Computed values

We ran PW91 on ordered Li9Si2.5Ge1.5 [#156] and found that its DOS within ~0.4 eV of EF is 0.202 states/eV per atom and its excess enthalpy over a mechanical mixture of P63/mmc Li9Ge4 and P63/mmc Li9Si4 is 2.861 meV per atom.
When ZnSnSi2O7 [C2] is calculated with HSE06+D3(BJ), the theoretical largest energy gap near the Fermi level is 4.991 eV and the theoretical energy separation between the highest filled and lowest empty states is 4.991 eV.
When HfZr3C3N [Amm2] is calculated with DFT-PBE, the DOS within ~0.4 eV of EF is 0.196 states/eV per atom and the excess enthalpy over a mechanical mixture of Cmmm HfZr3N4 and Cmmm HfZr3C4 is -41.45 meV per atom.
When SnPtS2Se2 [Pm] is calculated with SevenNet-l3i5+D3(BJ) (machine-learned potential), the lowest q = 0 optical phonon frequency ν_opt (minus sign if imaginary) is 71.29 cm^-1.
We ran DFT-PBE on an Al_Si center (site 2 of 5) in carborundum [#156] (1 in 20) (remark: doubtful: it includes the strain energy of another functional's geometry) and found that its ΔE_sub is 1.59 eV.
When a two-dimensional (2D) nanosheet of hafnium(IV) oxide [#164] (3 layers) is calculated with HSE06@PBE, the theoretical minimum direct band gap is 6.685 eV. Measurements on bulk HfO2 (monoclinic, P21/c) find a smallest direct gap of 5.61 eV (powder, 300 K, diffuse reflectance).
When the (100) surface of titanium(IV) oxide (anatase) (3.8 Å film) is calculated with DFT-HSE06, the theoretical energy band gap is 4.26 eV. Experiment gives bulk TiO2 (anatase, I41/amd) a band gap of 3.3 eV.
When a two-dimensional (2D) nanosheet of SnGeSb4Te8 [#12] (2 layers) is calculated with HSEsol, the EA is 4.26 eV.
When the (11-20) surface of B2NP [P3m1] (4.3 Å film) is calculated with HSE06@PBE, the IP is 5.91 eV.
When Sr2AlGaGe2 [#25] is calculated with DFT-r2SCAN, the V/N is 25.2 A^3/atom.
When an I_S center (4-fold site) in nonacobalt octasulfide [#139] (1 in 16) is calculated with DFT-PBE, the unit cell dimension a is 7.003 angstrom, the length of lattice vector c is 9.921 angstrom, the average of the 4 shortest interatomic distances from the doping site is 2.357 angstrom and the change in average atomic volume is 3.765 %.
We ran DFT-PBEsol on a neutral N vacancy (next to 1 Al) in In2AlN3 [Imm2] (30-atom cell) and found that its theoretical largest energy gap near the Fermi level is 1.594 eV and its theoretical energy separation between the highest filled and lowest empty states is 0.000 eV.
We ran DFT (LDA) on CoCu (10-10) [#164] (4.3 Å film) and found that its DOS within ~0.2 eV of EF is 0.870 states/eV per atom, its spin polarization ratio near the Fermi energy is -64.54 % and its largest local magnetic moment (spin contribution) is 1.696 μB.
We ran PBE+D3(BJ) on corundum-type diindium trioxide (0001) [#167] (7.4 Å film) and found that its EA is 5.22 eV. Experiment gives In2O3 (Ia-3) an electron affinity of 4.45 eV.
We ran DFT-r2SCAN on a neutral Vac_Be center (site 3 of 3) in Cd3Be3S5Se [#156] (36-atom cell, from the pure elements) and found that its formation enthalpy is 4.16 eV.
When a neutral S_Mo center in a sheet of MoW2S6 (36-atom cell) is calculated with DFT-r2SCAN, the EA is 4.86 eV.
When ordered Si0.5Sn0.5 (11-20) [#194] (7.6 Å film) is calculated with PET-OMat-S (machine-learned potential), the γ_surf is 0.58 J/m².
When ordered Ge0.5Si0.5O2 [#109] is calculated with HSE06@PBE, the theoretical energy band gap is 5.13 eV.
When an In_Si center (site 2 of 5) in ordered Si2.5Ge1.5C [#8] (1 in 15) is calculated with DFT-PBE, the ΔE_sub is -1.21 eV.
When MgCdZn2S4 [#160] is calculated with DFT-PBEsol, the V/N is 21.4 A^3/atom.
When rutile germanium(IV) oxide (100) (4.4 Å film) is calculated with DFT-r2SCAN, the γ_surf is 1.14 J/m².
When a neutral Si-on-Co antisite (next to 7 Si and 1 V) in VCoNiSi3 [R3m] (36-atom cell, from the pure elements) is calculated with optB88-vdW (remark: doubtful: it includes the strain energy of another functional's geometry), the formation enthalpy is 2.85 eV.
When TiVP2Te6 [#5] is calculated with DFT (LDA), the theoretical energy band gap is 0.00 eV.
When the (11-20) surface of CdMnTe2 [P3m1] (6.8 Å film) is calculated with DFT-PBE (remark: not the ground state), the total magnetic moment per atom is 1.25 Bohr magnetons per atom.